| Compound | Space group | System | Method | Remark | Result | experimental value |
|---|---|---|---|---|---|---|
| orthorhombic BrCs₃I₂ | Cmmm, orthorhombic | (100) surface, 15.7 Å film | GGA-PBEsol | - | ionization potential 4.81 eV | - |
| orthorhombic CNTi₄ | Cmmm, orthorhombic | - | GGA-PBE | - | density of states within about 0.2 eV of the Fermi level 0.584 states/eV per atom | - |
| orthorhombic GeHfO₄ | Cmmm, orthorhombic | (100) surface, 13.1 Å film | optB86b-vdW | - | theoretical smallest direct gap 1.037 eV | - |
| Mg2SnSiN4 | I-4 | (100) surface, 7.1 Å film | r2SCAN+D3(BJ) | doubtful: it includes the strain energy of another functional's geometry | surface energy 3.38 J/m² | - |
| monoclinic Cl₆CsGe₂Rb | Pm, monoclinic | - | PET-OMat-S (machine-learned potential) | - | bulk modulus 6 GPa | - |
| α-O₂Pb | - | (100) surface, 7.6 Å film | GGA-PBEsol | - | surface energy 1.16 J/m² | - |
| Al2CS | P3m1 | (11-20) surface, 5.2 Å film | LDA | doubtful: it includes the strain energy of another functional's geometry | surface energy 1.45 J/m² | - |
| trigonal Hf₂S₅SeTa | P3m1, trigonal | neutral tantalum-on-hafnium antisite (site 2 of 2), 36-atom cell, from the pure elements | GGA-PBE | doubtful: it includes the strain energy of another functional's geometry | defect formation energy 1.73 eV | - |
| monoclinic Ge₃Si₂Sn | Cm, monoclinic | - | GGA-PBEsol | - | lattice constant a 7.023 Å; lattice constant b 12.14 Å; lattice constant c 4.048 Å | - |
| orthorhombic Al₃NiPtTi | Amm2, orthorhombic | (010) surface, 3.9 Å film | WC | - | density of states within about 0.2 eV of the Fermi level 0.759 states/eV per atom | - |
| monoclinic GaLiSSe | Cm, monoclinic | - | GGA-PBEsol | - | density 3.629 g/cm³; mean distance to the nearest neighbour 2.305 Å; lattice constant a 13.28 Å; lattice constant b 3.896 Å; lattice constant c 6.740 Å; β of the conventional cell 99.92 ° | - |
| hexagonal InSc₂ | P6₃/mmc, hexagonal | neutral scandium vacancy (14-fold site), 36-atom cell | GGA-PBE | - | density of states within about 0.4 eV of the Fermi level 1.096 states/eV per atom | - |
| CaFe2PAs | I4mm | (100) surface, 5.9 Å film | LDA | doubtful: it includes the strain energy of another functional's geometry | surface energy 2.01 J/m² | - |
| trigonal N₆NbTa₃V₂ | P3, trigonal | - | MACE-MPA-0 (machine-learned potential) | - | shear modulus (Hill average) 99.20 GPa; Young's modulus (Hill average) 267.5 GPa; highest zone-centre vibration of the computed cell 601.8 cm⁻¹; energy of mixing from TaVN2 and TaNbN2 in the P-6 structure 21.68 meV/atom | - |
| hexagonal AlSe | P6̄m2, hexagonal | sulfur substitutional on selenium (site 2 of 2), 1 in 16 | LDA | doubtful: it includes the strain energy of another functional's geometry | substitution energy -0.51 eV | - |
| Sn | Fm-3m | (110) surface, 3.4 Å film | BLYP | - | work function 3.79 eV | Sn (phase not stated): work function = 4.42 eV (relatively uncertain value, contact potential difference) |
| rhombohedral Ge₄SeSnTe₄ | R3m, rhombohedral | (112̄0) surface, 4.2 Å film | r²SCAN | - | ionization potential 4.97 eV | - |
| monoclinic GeHf₂N₄ | P2₁/m, monoclinic | - | PET-MAD-S 1.6+D3(BJ) (machine-learned potential) | - | energy of formation -1.21 eV per atom | - |
| 2H-SnS2 | P-3m1 | - | PBE+D3(BJ) | - | theoretical smallest direct gap 1.679 eV | smallest direct gap = 2.88 eV (CdI2 type, single crystal, forbidden direct transitions, optical absorption) |
| monoclinic HNaO | - | neutral fluorine in an interstitial position, 24-atom cell, from the pure elements | PBE+D3(BJ) | doubtful: it includes the strain energy of another functional's geometry | defect formation energy -1.62 eV | - |
| Sn3Si | P-4m2 | - | GGA-PBE | - | highest zone-centre vibration of the computed cell 302.4 cm⁻¹; energy of mixing from Si and Sn in the Fd-3m structure 111.3 meV/atom | - |
| monoclinic As₃In₆P₂Sb | Pm, monoclinic | - | r²SCAN | - | mean distance from As to its 4 nearest neighbours 2.645 Å; mean distance from Sb to its 4 nearest neighbours 2.784 Å | - |
| monoclinic Sb₂SeTe₂ | Pm, monoclinic | free-standing 2D crystal, 2 layers | LDA | doubtful | hole mass (harmonic mean over directions) 0.211 m_e | - |
| monoclinic Co₃Ni₃SSn₄Te₃ | Cm, monoclinic | - | LDA | doubtful: it includes the strain energy of another functional's geometry | energy of formation -0.20 eV per atom | - |
| rhombohedral AgAl | R3̄m, rhombohedral | (112̄0) surface, 7.4 Å film | GGA-PBE | - | work function 4.35 eV | - |
| hexagonal CP₂Sr₂Y₂ | P6̄m2, hexagonal | neutral carbon vacancy, 28-atom cell | AM05 | - | density of states within about 0.4 eV of the Fermi level 0.384 states/eV per atom | - |
| AgGeSc | - | (101̄0)-oriented film, about 8 Å thick (on the ordered crystal's own axes), with Cd for the outermost Ag | GGA-PBEsol | - | work function 4.33 eV | - |
| chalcopyrite AlCuS₂ | - | (110) surface, 9.4 Å film | r²SCAN | doubtful: it includes the strain energy of another functional's geometry | surface energy 0.63 J/m² | - |
| tetragonal Al₄AsP₃ | P4̄m2, tetragonal | neutral phosphorus vacancy (site 2 of 2), under +1.5% of biaxial strain in the (001) plane, 32-atom cell | GGA-PBEsol | doubtful | net spin moment of the cell 1 μB | - |
| NaHg | Cmcm | - | GGA-PBE | - | lattice constant a 7.363 Å; lattice constant b 10.85 Å; lattice constant c 5.336 Å; density 6.970 g/cm³; mean distance to the nearest neighbour 3.167 Å; shortest distance between two atoms 3.137 Å | a = 7.19, b = 10.79, c = 5.21 Å (diffraction, on the paper's own axes) |
| trigonal GeSb₄Sn₃ | P3̄m1, trigonal | - | PET-OMAD-S (machine-learned potential) | - | shear modulus (Hill average) 23.77 GPa; Young's modulus (Hill average) 62.31 GPa; highest zone-centre vibration of the computed cell 143.8 cm⁻¹ | - |
| orthorhombic GaSbSrZr | Amm2, orthorhombic | (010) surface, 6.3 Å film | GGA-PBE | - | mean distance to the nearest neighbour 2.814 Å; distance between the film's outermost nuclei 5.114 Å; shortest distance between two atoms 2.649 Å | - |